Calculated properties

| Crystal | Space group | System | Method | Remark | Result | experimental value |
|---|---|---|---|---|---|---|
| LaBiAl2O6 | P4/mmm | - | SevenNet-0 (machine-learned potential) | - | mean atomic volume 10.9 A^3/atom | - |
| monoclinic Si2Ge2C | Cm, no. 8 | - | vdW-DF-C09 | - | mean atomic volume 17.1 A^3/atom | - |
| orthorhombic Mn3Fe5 | Cmm2, no. 35 | at 9 GPa | MEAM (force field) | - | mean atomic volume 11.4 A^3/atom | - |
| orthorhombic ZrNbTi2O8 | C222, no. 21 | - | r2SCAN meta-GGA | - | net spin moment 0.08 Bohr magnetons per atom | - |
| tetragonal SnFCl | P4/nmm, no. 129 | - | HSE06@PBE | - | calculated band-gap energy 3.39 eV | - |
| W2Se3S | Cm | +2.4% biaxial strain in the (001) plane | rev-vdW-DF2 | - | mean atomic volume 20.7 A^3/atom | - |
| HfZr2S6 | P-3m1 | - | r²SCAN+D3(BJ) | - | conduction-band effective mass 0.68 m_e | - |
| L10 NiFe | P4/mmm, no. 123 | - | WC | - | mean atomic volume 10.8 A^3/atom | volume 11.49 Å³/atom (diffraction) |
| fluorite ZrO2 | - | - | SevenNet-0 (machine-learned potential) | - | VRH shear modulus G 93.14 GPa; VRH Young's modulus 245.6 GPa; elastic tensor component C11 445.3 GPa; elastic tensor component C12 115.9 GPa; elastic tensor component C44 62.36 GPa; polycrystalline Poisson's ratio ν (Hill average) 0.319 | Young's modulus 200 GPa (cubic, ceramic, 293 K), C11 410 GPa (cubic, single crystal), C12 110 GPa (cubic, single crystal), C44 60 GPa (cubic, single crystal), Poisson's ratio 0.31 (cubic, 298 K); ZrO2 (phase not stated): shear modulus 95 GPa (ceramic, 298 K, dense, CaO-stabilised) |
| SbI3 | - | sheet | r2SCAN meta-GGA | - | calculated band-gap energy 2.45 eV | - |
| AuGa | Cmmm | - | DFT-LDA | doubtful | Fermi velocity averaged over the Fermi surface 10.66 10⁵ m/s | - |
| orthorhombic GaB3N2As2 | Pmm2, no. 25 | - | rVV10 | - | calculated band-gap energy 0.20 eV | - |
| Si | - | - | DFT (PBE) | - | orientationally averaged electronic relative permittivity ε_r,∞ 12.99; directionally averaged long-wavelength refractive index 3.605; refractive index difference n_e − n_o 0.000 | electronic permittivity 11.7 (cubic), refractive index 3.4179 (at 10000 nm, 300 K) |
| hexagonal ordered W0.25Mo0.75Te2 | P-6m2, no. 187 | - | rVV10 | - | mean atomic volume 26.6 A^3/atom | - |
| orthorhombic SnWO5 | Pmc21, no. 26 | +0.8% biaxial strain in the (100) plane | DFT (PBE) | - | conduction-band effective mass 0.79 m_e | - |
| Li2SrNb2O7 | I4/mmm | +1% uniaxial strain along [001] | DFT (PBE) | - | a 3.972 angstrom; cell parameter along the c axis 18.51 angstrom; D_calc 4.542 g/cm³; average nearest-neighbour interatomic distance 2.047 angstrom; shortest Li–neighbor distance in the first coordination shell 2.081 angstrom; largest Li–ligand distance in the first coordination shell 2.081 angstrom | unstrained Li2SrNb2O7 (I4/mmm): a = 3.958, c = 18.011 Å (diffraction) |